DFT results

SrPbZr$_{2}$O$_{6}$ [Pmm2] by r²SCAN → calculated band gap 3.90 eV
AlPO4 [P21], +1.5% biaxial strain in the (010) plane by GGA-PBE → calculated band gap 5.43 eV [measured: unstrained AlPO4 (phase not stated): optical gap = 8.1 eV]
Ba$_{2}$AlTaSe$_{6}$ [P4/mmm], at a pressure of 3 GPa by r²SCAN → calculated band gap 0.00 eV
Suzuki phase Li$_{6}$MgF$_{8}$, biaxial ε$_{∥}$ = -2%, (110) plane by HSE06@PBE → calculated band gap 10.87 eV
ScGe$_{2}$GaTe$_{5}$ [P3m1], biaxial ε$_{∥}$ = +2%, (0001) plane by LDA → calculated band gap 0.00 eV
AlBAs$_{2}$ [Cm], biaxial ε$_{∥}$ = +1.5%, (001) plane by GGA-PBEsol → calculated band gap 0.00 eV
ordered InP$_{0.75}$As$_{0.25}$ [Pmm2] by HSE06@PBE → calculated band gap 1.18 eV
CuGaO$_{2}$ [R3m], under uniaxial strain of +1.5% in the [11$\bar{2}$0] direction by GGA-PBEsol → calculated band gap 0.00 eV [measured: unstrained CuGaO2 (phase not stated): optical gap = 3.6 eV (direct absorption edge, at F and L points)]
In4Se3S [P3m1] by PBE0@PBE → calculated band gap 1.70 eV
ScTaO$_{4}$ [C2/c] by r²SCAN → calculated band gap 4.21 eV
LuF$_{3}$ [P$\bar{3}$m1], under +1.5% shear between [1$\bar{1}$00] and [11$\bar{2}$0] by PBE0@PBE → calculated band gap 10.75 eV
B2 ScRu [Pm-3m], +2% biaxial strain in the (111) plane by GGA-PBEsol → calculated band gap 0.00 eV
K8LiAlP4 [C2/m], +1.5% biaxial strain in the (010) plane by GGA-PBE (remark: doubtful: the gap is so narrow that the bands may be crossed or inverted) → calculated band gap 0.02 eV
wurtzite ZnS [P63mc] by r²SCAN → calculated band gap 2.79 eV [measured: band gap = 3.89 eV (2H)]
wurtzite AlSb [P6$_{3}$mc], biaxial ε$_{∥}$ = -0.5%, (11$\bar{2}$0) plane by GLLB-SC → calculated band gap 1.77 eV [measured: unstrained AlSb (phase not stated): band gap = 1.6 eV (indirect, conduction minimum near X)]
cristobalite-like BPO$_{4}$ by GW (G0W0@LDA) → calculated band gap 10.34 eV
RbCl [Pm$\bar{3}$m], biaxial ε$_{∥}$ = +1.2%, (110) plane by GGA-PBE → calculated band gap 5.07 eV [measured: unstrained RbCl (NaCl type, Fm-3m): band gap = 8.2 eV]
Ge3SiC2 [P3m1], at 0.5 GPa by rVV10 → calculated band gap 0.00 eV
Sc$_{2}$InN$_{3}$ [C2/m], under +5.4% shear between [010] and [001] by HSE → calculated band gap 2.47 eV
CoPd$_{3}$Ni$_{2}$ [C2/m] by LDA (VWN) → calculated band gap 0.00 eV
TaW$_{2}$Mo$_{2}$ [Fmm2], under +2.25% shear between [001] and [100] by GGA-PBE → calculated band gap 0.00 eV
Sr3PbTi2O9 [P4/mmm] by PBE+U → calculated band gap 0.53 eV
WPt$_{2}$Se$_{6}$, 2D sheet, at the lattice parameters of WPt$_{2}$S$_{6}$ by GGA-PBEsol → calculated band gap 0.00 eV
W$_{2}$PtGe$_{5}$ [P4/mmm] by PW91 → calculated band gap 0.00 eV
BeY$_{2}$As$_{2}$Te [P$\bar{6}$m2] by HSE → calculated band gap 1.40 eV
ordered CaS$_{0.5}$Se$_{0.5}$ [P$\bar{6}$m2] by r²SCAN → calculated band gap 3.06 eV
2H-WSe$_{2}$, biaxial ε$_{∥}$ = -1.2%, (0001) plane by PBE0@PBE → calculated band gap 1.93 eV [measured: unstrained WSe2 (2H, P63/mmc): band gap = 1.3 eV (time-resolved ARPES)]
trigonal Ge$_{2}$Bi$_{2}$Te$_{5}$ by HSE06@PBE → calculated band gap 0.97 eV
ordered Sn$_{0.125}$Si$_{0.375}$Ge$_{0.5}$ [P3m1] by LDA → calculated band gap 0.00 eV
ordered ZrS$_{0.25}$Se$_{1.75}$, 2D sheet, under an in-plane biaxial strain of -1.5% by HSE06@PBE → calculated band gap 1.19 eV
LaTaO$_{4}$ [P$\bar{4}$m2] by PBE0 → calculated band gap 4.26 eV
ordered Ge$_{0.25}$Si$_{0.75}$O$_{2}$ [P2/m] by RPBE → calculated band gap 3.95 eV